DFT results

* MgZrRuAg [P4mm], lattice fixed to that of MgZrRuRh: PBEsol resistivity from phonons at 300 K (in the basal plane) 22.56 μΩ cm, resistivity from phonons at 300 K (along c) 21.78 μΩ cm, electron-phonon coupling constant λ 0.364, electrons' mean free path at 300 K 6.292 nm
* Y4AsS3 [I4/mmm], on the lattice of Y4SbS3: r2SCAN resistivity from phonons at 300 K (in the basal plane) 30.27 μΩ cm, resistivity from phonons at 300 K (along c) 31.22 μΩ cm, electron-phonon coupling constant λ 0.575, electrons' mean free path at 300 K 4.677 nm
* ZrNbSi2As2 [P4mm], lattice fixed to that of TiNbSi2As2: r2SCAN resistivity from phonons at 300 K (in the basal plane) 14.88 μΩ cm, resistivity from phonons at 300 K (along c) 57.83 μΩ cm, electron-phonon coupling constant λ 0.323, electrons' mean free path at 300 K 11.12 nm
* titanium nitride [P63/mmc], initial structure: wurtzite: r2SCAN resistivity from phonons at 300 K (in the basal plane) 24.34 μΩ cm, resistivity from phonons at 300 K (along c) 12.76 μΩ cm, electron-phonon coupling constant λ 0.723, electrons' mean free path at 300 K 5.131 nm [experiment: TiN (Fm-3m): resistivity 21.7 μΩ cm (bulk); TiN (face-centred cubic, Fm-3m): resistivity 25 μΩ cm (298 K)]
* MgIr2In [P4/mmm]: r2SCAN resistivity from phonons at 300 K (in the basal plane) 3.377 μΩ cm, resistivity from phonons at 300 K (along c) 3.289 μΩ cm, electron-phonon coupling constant λ 0.114, electrons' mean free path at 300 K 36.66 nm
* ruthenium dioxide [P42/mnm]: PBEsol resistivity from phonons at 300 K (in the basal plane) 38.58 μΩ cm, resistivity from phonons at 300 K (along c) 40.38 μΩ cm, electron-phonon coupling constant λ 0.902, electrons' mean free path at 300 K 4.356 nm [experiment: resistivity 50 μΩ cm (approximate value), resistivity 36 μΩ cm (along c, 295 K, AC four-probe)]
* ordered Mg0.25Cd0.75 [I4/mmm]: r2SCAN resistivity from phonons at 300 K (in the basal plane) 6.515 μΩ cm, resistivity from phonons at 300 K (along c) 6.526 μΩ cm, electron-phonon coupling constant λ 0.497, electrons' mean free path at 300 K 13.68 nm [experiment: Mg0.25Cd0.75 (ordered hcp, P63/mmc): electron–phonon coupling constant 0.33 (approximate, from point-contact EPI function, point-contact spectroscopy)]
* Mg3Rh4Al [P4/mmm]: r2SCAN resistivity from phonons at 300 K (in the basal plane) 4.259 μΩ cm, resistivity from phonons at 300 K (along c) 6.221 μΩ cm, electron-phonon coupling constant λ 0.165, electrons' mean free path at 300 K 21.14 nm